## B1 barium sulphide, neutral point defect Va<sub>Ba</sub>, 32-atom supercell, S-rich conditions
r2SCAN results
formation energy: 3.07 eV

## WCrO4 (P-421m), neutral W vacancy, 24-atom cell
r2SCAN results
remark: doubtful: the average over energy may be far from the value at the Fermi level itself, and can even change the other way
average DOS within approximately ±0.4 eV of the Fermi level: 0.097 states/eV per atom
electron spin polarization in an energy window around E<sub>F</sub>: -82.31 %

## magnesium metasilicate (MgSiO<sub>3</sub>) (C2/m, No. 12)
PBEsol results
computed E<sub>gap</sub>: 4.61 eV
observed: MgSiO3 (enstatite, Pbca): band gap = 8.8 eV (300 K, normal-incidence specular reflectance)

## LaBiAl<sub>2</sub>O<sub>6</sub> (I-42m, No. 121), (1 0 0) surface, 10.7 Å slab
PBE results
nearest-neighbor distance averaged over all atoms: 1.986 Å
slab thickness between the outermost nuclei: 10.11 Å
shortest nearest-neighbor distance: 1.824 Å

## RhCo (P63/mmc), (10-10) surface, 9.0 Å film
MACE-MPA-0 (machine-learned potential) results
surface energy γ: 2.03 J m-2

## HfVS<sub>4</sub> (C2/m, No. 12)
SevenNet-0 (machine-learned potential) results
remark: doubtful: it includes the strain energy of another functional's geometry
formation energy per atom: -1.15 eV atom⁻¹

## hafnium diselenide (HfSe<sub>2</sub>), atomically thin sheet
PBEsol results
valence band maximum below the vacuum level: 5.46 eV

## Te2MoO9 (P-3m1)
PBE results
remark: doubtful: the gap is so narrow that the bands may be inverted
electron band mass: 0.22 mₑ

## BaPtSb<sub>3</sub> (Fmm2, No. 42)
PBE results
cell parameter a: 7.471 Å
b-axis lattice constant: 7.482 Å
c lattice constant: 10.23 Å
density: 8.103 g/cm³
nearest-neighbor distance averaged over all atoms: 2.910 Å
avg. distance from Ba to its 18 NNs: 3.824 Å

## Mg<sub>3</sub>CdS<sub>4</sub> (Pm-3m, No. 221), neutral point defect S<sub>i</sub>, 32-site supercell
HSE06@PBE results
computed largest spacing between adjacent energy levels near the Fermi level: 1.412 eV
computed highest occupied to lowest unoccupied eigenvalue gap: 1.412 eV

## TiAg<sub>3</sub> (Pm-3m, No. 221), (1 1 1) surface, 7.1 Å slab
LDA results
average DOS within approximately ±0.2 eV of the Fermi level: 1.324 states/eV per atom
electron spin polarization in an energy window around E<sub>F</sub>: 55.14 %
largest single-site spin moment (m<sub>max</sub>): 1.487 μ_B

## La<sub>3</sub>In<sub>8</sub>Pb (Pmmm, No. 47)
LAK results
remark: doubtful
average DOS within approximately ±0.4 eV of the Fermi level: 0.380 states/eV per atom

## beta-NaFeO2-type magnesium silicon nitride, (1 0 0) surface, 5.3 Å slab
PBEsol results
surface energy γ: 1.86 J m-2

## α-cobalt, (0001) surface, 6.0 Å slab
MEAM (force field) results
surface energy γ: 2.10 J m-2
observed: Co (β (HCP), P63/mmc): mean surface energy = 2.1 J/m²

## FePtGeSi (P2<sub>1</sub>, No. 4)
PBE results
remark: doubtful
cell volume per atom: 14.2 Å³ per atom

## AuInSeTe (R3m, No. 160), (11-20) surface, 9.1 Å slab
PBE results
nearest-neighbor distance averaged over all atoms: 2.621 Å
slab thickness between the outermost nuclei: 8.196 Å
shortest nearest-neighbor distance: 2.591 Å

## Fe3NiB2 (Fmm2)
SCAN results
remark: doubtful: it includes the strain energy of another functional's geometry
formation energy per atom: -0.28 eV atom⁻¹

## AuBe (P2<sub>1</sub>3, No. 198), (0 0 1) surface, 7.0 Å slab
PBEsol+D3(BJ) results
vacuum work function: 4.31 eV

## Ni<sub>2</sub>In<sub>3</sub> (P-3m1, No. 164), (0001) surface, 5.4 Å slab
PBEsol results
vacuum work function: 4.29 eV

## In<sub>2</sub>TeSe (P4/mmm, No. 123), (1 1 0) surface, 9.2 Å slab
AM05 results
average DOS within approximately ±0.2 eV of the Fermi level: 0.430 states/eV per atom

## SrCuO2 (Cmcm), (001) surface, 4.0 Å film
PBE results
nearest-neighbor distance averaged over all atoms: 2.000 Å
slab thickness between the outermost nuclei: 2.379 Å
shortest nearest-neighbor distance: 1.836 Å

## Ba<sub>2</sub>IrO<sub>4</sub> (I4/mmm, No. 139), neutral point defect Va<sub>O</sub> (next to 2 Ir), relative to the pure elements, supercell of 35 atoms
MACE-MPA-0 (machine-learned potential) results
formation energy: 2.76 eV

## C (Fd-3m), (111) surface, 12.3 Å film, hydrogen-capped
PBE results
valence band maximum below the vacuum level: 3.45 eV

## Ru2GeSi, (100) film, about 10 Å thick, with Pb for the outermost Ge
HSEsol results
remark: doubtful: this k-mesh is coarse for a metal
vacuum work function: 4.16 eV

## HfVB<sub>4</sub> (Immm, No. 71)
PET-OMAD-S (machine-learned potential) results
polycrystalline transverse sound velocity: 5.080 km/s
θ<sub>D</sub> from elastic constants: 804.7 K

## Ta2O5 (C2/m), F substituting for O (site 2 of 3), 1 in 20
SCAN results
remark: doubtful: it includes the strain energy of another functional's geometry
substitution energy E<sub>sub</sub>: 1.37 eV

## titanium orthosilicate (TiSiO<sub>4</sub>) (Cmmm, No. 65), point defect F<sub>O</sub> (next to 1 Si and 2 Ti), 25% F substitution
rSCAN results
remark: doubtful
M<sub>tot</sub> per cell: 0.400 μ_B
largest single-site spin moment (m<sub>max</sub>): 0.293 μ_B

## t-lanthanum vanadate
PBE results
cell parameter a: 7.530 Å
c lattice constant: 6.562 Å
density: 4.531 g/cm³
nearest-neighbor distance averaged over all atoms: 1.853 Å
shortest nearest-neighbor distance: 1.725 Å
observed: a = 7.458, c = 6.542 Å (X-ray diffraction)

## PtSeTe (P3m1, No. 156), (11-20) surface, 7.8 Å slab
optB88-vdW results
average DOS within approximately ±0.2 eV of the Fermi level: 0.713 states/eV per atom

## In<sub>3</sub>PAs<sub>2</sub> (Imm2, No. 44), (1 0 0) surface, 6.4 Å slab
PBE results
remark: doubtful: it includes the strain energy of another functional's geometry
surface energy γ: 0.52 J m-2

## chalcopyrite zinc silicon phosphide, (1 1 0) surface, 5.7 Å slab
PBEsol results
E<sub>vac</sub> − E<sub>CBM</sub>: 5.31 eV

## InGa<sub>2</sub>PSb<sub>2</sub> (Cm, No. 8)
WC results
computed E<sub>gap</sub>: 0.00 eV